Q: What does r²SCAN give for EuOs4Al2Si2 (I4/mmm)?
A: The shear modulus is 90 GPa and the tensile modulus is 232 GPa.

Task: estimate the r²SCAN result for BeCl3Li (C2).
Answer: shear modulus 11.4 GPa and tensile modulus 27 GPa

Task: estimate the r²SCAN result for Na2O6TiU (P21/c).
Answer: shear modulus 72.4 GPa and tensile modulus 179 GPa

Q: What does r²SCAN+U give for double perovskite Ca2NiO6W?
A: The shear modulus is 79 GPa and the tensile modulus is 204 GPa.

Task: estimate the GGA-PBE result for In3ScY2 (P-3m1).
Answer: shear modulus 19.1 GPa

Task: estimate the GGA-PBE result for Pd (Fm-3m) (spin polarisation off).
Answer: shear modulus 42 GPa and tensile modulus 116 GPa
Experimentally, Pd (Fm-3m) has a shear modulus of 44 GPa (ultrasonic pulse-echo overlap). Experimentally, Pd (fcc, Fm-3m) has a Young's modulus of 117 GPa.

Q: What does r²SCAN give for AgAuY2 (Fm-3m)?
A: The shear modulus is 33 GPa and the tensile modulus is 87 GPa.

Q: What does r²SCAN give for C2CsN3 (R3)?
A: The shear modulus is 31 GPa and the tensile modulus is 77 GPa.

Q: What does GGA-PBE give for AlB2-type ZrB2 (P6/mmm)?
A: The shear modulus is 231 GPa and the tensile modulus is 524 GPa.
As measured, it has a shear modulus of 221 GPa and a Young's modulus of 495 GPa (polycrystal, 97% dense, elastic modulus from nanoindentation).

Q: What does r²SCAN give for FeHTi (Pmma) (spin polarisation off)?
A: The shear modulus is 93 GPa and the tensile modulus is 241 GPa.

Q: What does r²SCAN+rVV10 give for BiCu2NaO4 (P4/mmm)?
A: The shear modulus is 54 GPa and the tensile modulus is 139 GPa.

Task: estimate the r²SCAN result for GaNbO4 (Pnc2).
Answer: shear modulus 73.7 GPa and tensile modulus 197 GPa

Q: What does r²SCAN give for Mn3Al (Fm-3m)?
A: The shear modulus is 42 GPa and the tensile modulus is 109 GPa.

Task: estimate the r²SCAN+rVV10 result for hexagonal HgO (P3121).
Answer: shear modulus 17 GPa and tensile modulus 44 GPa

Q: What does r²SCAN+rVV10 give for BePRb (Pnma)?
A: The shear modulus is 17 GPa and the tensile modulus is 43 GPa.

Q: What does r²SCAN give for Li3LaBi2 (P-3m1)?
A: The shear modulus is 28.8 GPa and the tensile modulus is 69 GPa.

Task: estimate the r²SCAN result for B4Cr2Ir3 (Cmmm).
Answer: shear modulus 153 GPa and tensile modulus 389 GPa

Q: What does r²SCAN give for AgPd3Sn8 (Pm-3m)?
A: The shear modulus is 16 GPa and the tensile modulus is 46 GPa.

Q: What does r²SCAN give for BeLi6N4Si (I-4)?
A: The shear modulus is 88 GPa and the tensile modulus is 213 GPa.

Task: estimate the r²SCAN result for elpasolite BiCs2F6Na.
Answer: shear modulus 19 GPa and tensile modulus 50 GPa

Q: What does r²SCAN+U give for δ-O3U?
A: The shear modulus is 66.6 GPa and the tensile modulus is 176 GPa.

Task: estimate the GGA-PBE result for Ir3Ru (Pm-3m).
Answer: shear modulus 228 GPa and tensile modulus 559 GPa

Task: estimate the r²SCAN result for AsRhS (F-43m).
Answer: shear modulus 29 GPa and tensile modulus 81 GPa

Q: What does r²SCAN give for Na3La3SnGe2 (Pmc21)?
A: The shear modulus is 28 GPa and the tensile modulus is 70 GPa.